First-principles data

Formula & Space group & System & expt. & Theory & Remark & Result \\
\hline
AgKBr$_{2}$ & P4/mmm & - & - & PBE & - & heat of formation -0.95 eV/atom \\
Zr3Cu & Pm-3m & -1% uniaxial strain along [111] & - & PBEsol & - & D(E) averaged from about 0.2 eV below to about 0.2 eV above E$_{F}$ 1.201 states/eV per atom; average v$_{F}$ 3.023 10⁵ m/s; energy relative to the unstrained structure 0.505 meV/atom; uniaxial stress σ (positive in tension) -0.851 GPa \\
GeSiO$_{4}$ & F-43m & at 1.5 GPa & - & B3LYP & - & calculated minimum direct band gap 6.551 eV \\
4H-ZnS & P63mc & - & ZnS (sphalerite, F-43m): formation enthalpy -205.98 kJ/mol (298.15 K) & PBEsol & - & heat of formation -0.85 eV/atom \\
Ga$_{2}$TiO$_{5}$ & C2/c & +0.8% uniaxial strain along [010] & - & PBE & - & a-axis length 10.09 Å; length of lattice vector b 5.070 Å; c-axis lattice parameter 7.046 Å; ρ$_{calc}$ 5.257 g/cc; average nearest-neighbor distance 1.933 Å; minimum first-shell distance around O 1.883 Å \\
TiSiC$_{2}$ & P3m1 & - & - & LDA & doubtful & electron band mass 0.29 mₑ \\
ZnSiN$_{2}$ & P2$_{1}$/c & - & - & PBE & - & electron band mass 0.32 mₑ \\
Ba$_{2}$ZrTiO$_{6}$ & Fm-3m & +1.5% biaxial strain in the (001) plane, other dimensions held & unstrained Ba2ZrTiO6 (alloy, Pm-3m): band gap 3.3 eV (diffuse reflectance) & PBEsol & - & calculated VBM–CBM gap 2.25 eV \\
Cu$_{2}$AuAl & F-43m & - & - & PET-MAD-S 1.6 (machine-learned potential) & - & frequency of the lowest Γ-point optical mode (negative values denote imaginary frequencies) 112.5 cm-1 \\
2H-WS$_{2}$ & P6$_{3}$/mmc & - & - & GFN1-xTB (tight binding) & doubtful: it relaxed to a cell whose proportions differ from the given one's by over 8% & frequency of the lowest Γ-point optical mode (negative values denote imaginary frequencies) 23.63 cm-1 \\
MgZnSi$_{2}$N$_{4}$ & P2$_{1}$ & -4.5% uniaxial strain along [001] & - & GLLB-SC & - & electron band mass 0.36 mₑ \\
ZnSnO$_{3}$ & R32 & - & - & PBE+D3(BJ) & - & frequency of the lowest Γ-point optical mode (negative values denote imaginary frequencies) 90.59 cm-1 \\
WMoSe4 & P-6m2 & -1% biaxial strain in the (0001) plane & - & SevenNet-l3i5+D3(BJ) (machine-learned potential) & - & energy relative to the unstrained structure 2.651 meV/atom; mean in-plane stress σ$_{∥}$ (positive = tensile) -2.156 GPa \\
ScLuO3 & P3m1 & at 10 GPa & - & GW (G0W0@PBE) & doubtful: the result may have an error that comes from the set-up or the analysis & calculated VBM–CBM gap 4.05 eV \\
Mn2PtCdSb2 & Pm & - & - & PBEsol & - & heat of formation 0.12 eV/atom \\
romarchite (SnO) & - & +1.5% biaxial strain in the (001) plane, other dimensions held & - & PBE+D3(BJ) & - & frequency of the lowest Γ-point optical mode (negative values denote imaginary frequencies) 105.7 cm-1 \\
PSe & P-3m1 & +0.75% uniaxial strain along [11-20] & - & LDA & - & energy relative to the unstrained structure 0.387 meV/atom; uniaxial stress σ (positive in tension) 0.863 GPa \\
Nb$_{3}$Ta$_{3}$PtAl & R3 & +1.5% biaxial strain in the (0001) plane & - & r2SCAN & - & V/N 17.6 Å3/atom \\
MnFeSSe & - & isolated sheet, -2.4% uniaxial strain in its plane, at right angles to a shortest lattice vector & - & PBEsol & doubtful & D(E) averaged from about 0.2 eV below to about 0.2 eV above E$_{F}$ 0.546 states/eV per atom; spin polarization near the Fermi level -24.49 %; maximum site-projected spin moment 2.137 μ_B; energy relative to the unstrained structure 1.634 meV/atom; 2D uniaxial stress σ (positive in tension) -0.747 N/m \\
HfTiAl$_{3}$C$_{4}$ & P-6m2 & - & - & PBEsol & - & heat of formation -0.48 eV/atom \\
HfWO5 & Pmc21 & - & - & PET-OMat-S (machine-learned potential) & - & V/N 17.8 Å3/atom \\
PbSrHfSnO$_{6}$ & Pmmm & - & - & PBE & - & heat of formation -2.32 eV/atom \\
Ba$_{4}$Sb$_{3}$ & I-43d & on the lattice of Ba4Bi3 & - & r2SCAN & - & average nearest-neighbor distance 3.556 Å; mean distance between the antimony site and the 8 closest atoms 3.697 Å \\
PbZnS$_{2}$ & P3m1 & - & - & mBJ & - & electron band mass 0.57 mₑ \\
Ti$_{2}$MoCu$_{3}$ & P3m1 & at 15 GPa & - & r2SCAN & - & V/N 12.9 Å3/atom \\
ScAl2N3 & P63mc & - & - & r2SCAN & - & frequency of the lowest Γ-point optical mode (negative values denote imaginary frequencies) 76.20 cm-1; mean high-frequency relative permittivity 5.060; polarization-averaged long-wavelength refractive index 2.249; n$_{e}$ − n$_{o}$ -0.014 \\
MnFe$_{3}$ & Pm-3m & - & - & MACE-MPA-0 (machine-learned potential) & - & heat of formation 0.03 eV/atom \\
Ca$_{2}$LuTaO$_{6}$ & P4/mmm & - & - & r2SCAN+D3(BJ) & without LO-TO splitting & highest Γ-point phonon frequency 868 cm-1 \\
NbS$_{2}$ & P-3m1 & - & - & GFN1-xTB (tight binding) & - & D(E) averaged from about 0.2 eV below to about 0.2 eV above E$_{F}$ 1.101 states/eV per atom; average v$_{F}$ 2.107 10⁵ m/s; G$_{VRH}$ 30.71 GPa; modulus of elasticity (Hill average) 81.67 GPa; elastic stiffness constant C$_{11}$ 119.0 GPa; elastic stiffness constant C$_{12}$ 41.18 GPa \\
AlCu & R-3m & - & - & PBEsol & - & D(E) averaged from about 0.2 eV below to about 0.2 eV above E$_{F}$ 0.327 states/eV per atom \\
AlN & P-6m2 & - & AlN (F-43m): smallest direct gap 5.93 eV (film, spectroscopic ellipsometry) & B3LYP & - & calculated minimum direct band gap 3.342 eV \\
Mg$_{3}$CdZn$_{2}$O$_{6}$ & P3m1 & +1% biaxial strain in the (0001) plane & - & PBE & - & strain perpendicular to the (0001) plane -1.032 % \\